Computed values

NaGaH8 (space group I-4)
functional: DFT (r2SCAN)
atomic volume: 14.8 Å³ per atom

NaBaPtF (space group P4/nmm)
functional: hybrid DFT (HSE06)
atomic volume: 23.7 Å³ per atom

orthorhombic ZnCa (space group Pnma)
functional: r2SCAN+rVV10
atomic volume: 25.9 Å³ per atom

orthorhombic Mo2TmCsO8 (space group Pccm)
functional: DFT (r2SCAN)
atomic volume: 15.8 Å³ per atom

monoclinic Pd2NiS6 (space group P21/c)
functional: r2SCAN+rVV10
atomic volume: 18.4 Å³ per atom

orthorhombic MnSeI (space group Pmmn)
functional: r2SCAN+rVV10
atomic volume: 27.9 Å³ per atom

orthorhombic CuAcSrSe3 (space group Cmcm)
functional: hybrid DFT (HSE06)
atomic volume: 28.1 Å³ per atom

BaAg2SnSe4 (space group I222)
functional: DFT (PBEsol)
atomic volume: 27.2 Å³ per atom
expt.: volume 27.81 Å³/atom (298 K, diffraction)

orthorhombic CrMgN2 (space group Pna21)
functional: DFT (r2SCAN)
atomic volume: 11.7 Å³ per atom

rhombohedral RuFeMg2O6 (space group R32)
functional: r2SCAN+U
atomic volume: 10.4 Å³ per atom

orthorhombic PdK2Te (space group Cmcm)
functional: DFT (r2SCAN)
atomic volume: 31.3 Å³ per atom

triclinic Cr5F12 (space group P-1)
functional: r2SCAN+U
atomic volume: 14.9 Å³ per atom

rhombohedral SnLa2Br2 (space group R-3m)
functional: r2SCAN+rVV10
atomic volume: 35.6 Å³ per atom

NiAs-type CrS (space group P63/mmc)
functional: r2SCAN+rVV10
atomic volume: 15.7 Å³ per atom
expt.: volume 14.81 Å³/atom (diffraction)

monoclinic TiCuTlTe3 (space group P21/m)
functional: DFT (r2SCAN)
atomic volume: 27.9 Å³ per atom

orthorhombic PbNaSbTe3 (space group Pmn21)
functional: r2SCAN+rVV10
atomic volume: 32.3 Å³ per atom